{"formula": "La2CuGaSb", "sg": "P4/mmm", "xc": "MACE-MPA-0 (machine-learned potential)", "formation enthalpy [eV per atom]": -0.47}
{"formula": "TaTiCo4Al4", "sg": "Cmmm", "xc": "DFT (PBEsol)", "formation enthalpy [eV per atom]": -0.30}
{"formula": "orthorhombic Pd₃WTi₂Ge₃", "sg": "Amm2", "xc": "DFT (PBEsol)", "formation enthalpy [eV per atom]": -0.50}
{"formula": "Na2Rb2SSe", "sg": "P4mm", "xc": "r2SCAN meta-GGA", "formation enthalpy [eV per atom]": -1.00}
{"formula": "orthorhombic ordered ZrCu₂Si₁.₅Ge₀.₅", "sg": "Amm2", "xc": "MACE-MPA-0 (machine-learned potential)", "formation enthalpy [eV per atom]": -0.44}
{"formula": "MgNi", "sg": "P4/mmm", "xc": "HSE06 hybrid DFT", "formation enthalpy [eV per atom]": -0.16}
{"formula": "Ca2YAgSe4", "sg": "P2/m", "xc": "DFT (PBEsol)", "formation enthalpy [eV per atom]": -1.58}
{"formula": "ReCrB2", "sg": "Amm2", "xc": "PET-OMat-S (machine-learned potential)", "formation enthalpy [eV per atom]": -0.35}
{"formula": "tetragonal RhFe₂Ta", "sg": "I4/mmm", "xc": "DFT-LDA", "remark": "doubtful: it includes the strain energy of another functional's geometry", "formation enthalpy [eV per atom]": -0.14}
{"formula": "tetragonal GaNaSe₂", "sg": "I4̄2d", "xc": "HSE06 hybrid DFT", "formation enthalpy [eV per atom]": -0.99}
{"formula": "tetragonal AlCoMn", "sg": "P4/nmm", "xc": "r2SCAN meta-GGA", "formation enthalpy [eV per atom]": -0.15}
{"formula": "tetragonal ZnAgCd₂", "sg": "P4mm", "xc": "HSE06 hybrid DFT", "remark": "doubtful: it includes the strain energy of another functional's geometry", "formation enthalpy [eV per atom]": 0.00}
{"formula": "monoclinic ordered GeTeS₀.₂₅Se₀.₇₅", "sg": "Cm", "xc": "TM", "remark": "doubtful: it includes the strain energy of another functional's geometry", "formation enthalpy [eV per atom]": -0.01}
{"formula": "ZnGa2Se2", "sg": "R-3m", "xc": "HSE06 hybrid DFT", "remark": "doubtful: it relaxed to a cell whose proportions differ from the given one's by over 8%", "formation enthalpy [eV per atom]": -0.36}
{"formula": "tetragonal VLi₂KO₄", "sg": "I4̄2m", "xc": "RPA@r2SCAN", "formation enthalpy [eV per atom]": -2.38}
{"formula": "tetragonal NbTi₂Si₂", "sg": "P4/mbm", "xc": "HSE06 hybrid DFT", "formation enthalpy [eV per atom]": -0.85}
{"formula": "tetragonal Ir₆WZr", "sg": "P4/mmm", "xc": "mBEEF", "formation enthalpy [eV per atom]": -0.60}
{"formula": "Na2BaP2", "sg": "I4/mmm", "xc": "PET-MAD-S 1.6 (machine-learned potential)", "formation enthalpy [eV per atom]": -0.83}
{"formula": "trigonal HgLiNaF₆", "sg": "P312", "xc": "AM05", "remark": "doubtful: it includes the strain energy of another functional's geometry", "formation enthalpy [eV per atom]": -1.72}
{"formula": "monoclinic SnAg₂BaS₂Se₂", "sg": "C2", "xc": "DFT-LDA", "remark": "doubtful: it includes the strain energy of another functional's geometry", "formation enthalpy [eV per atom]": -0.74}
{"formula": "trigonal WNbCSn", "sg": "P3̄m1", "xc": "rev-vdW-DF2", "remark": "doubtful: it includes the strain energy of another functional's geometry", "formation enthalpy [eV per atom]": -0.05}
{"formula": "Cd2Sn2AsP3", "sg": "C2", "xc": "HSE06 hybrid DFT", "formation enthalpy [eV per atom]": -0.18}
{"formula": "Na3ClF2", "sg": "P-3m1", "xc": "r2SCAN meta-GGA", "formation enthalpy [eV per atom]": -2.59}
{"formula": "Zr3PtNi2Zn3", "sg": "P-62m", "xc": "DFT-LDA", "formation enthalpy [eV per atom]": -0.58}
{"formula": "tetragonal Sc₂SbSe", "sg": "P4/mmm", "xc": "HSE06 hybrid DFT", "formation enthalpy [eV per atom]": -1.43}
{"formula": "KRb2Cu3P2", "sg": "R-3m", "xc": "HSE06 hybrid DFT", "formation enthalpy [eV per atom]": -0.37}
{"formula": "rhombohedral TaBaP₂", "sg": "R3̄m", "xc": "PET-OMat-S (machine-learned potential)", "formation enthalpy [eV per atom]": -0.76}
{"formula": "trigonal Al₂CuPt₃", "sg": "P3m1", "xc": "OFR2", "formation enthalpy [eV per atom]": -0.32}
{"formula": "tetragonal In₂AgZr", "sg": "P4/mmm", "xc": "LAK", "remark": "doubtful: it includes the strain energy of another functional's geometry", "formation enthalpy [eV per atom]": -0.21}
{"formula": "monoclinic ordered Zr₀.₅Ti₀.₅Nb₂Mo₃", "sg": "C2/m", "xc": "PET-OMat-S (machine-learned potential)", "formation enthalpy [eV per atom]": -0.05}
{"formula": "rhombohedral ordered PbS₀.₂Se₀.₆Te₀.₂", "sg": "R3m", "xc": "r2SCAN meta-GGA", "formation enthalpy [eV per atom]": -0.64}
{"formula": "hexagonal HfSiO₄", "sg": "P6₃mc", "xc": "r2SCAN meta-GGA", "formation enthalpy [eV per atom]": -3.23, "measured": "HfSiO4 (I41/amd): formation enthalpy = -2050 kJ/mol (powder, 298 K, drop solution calorimetry)"}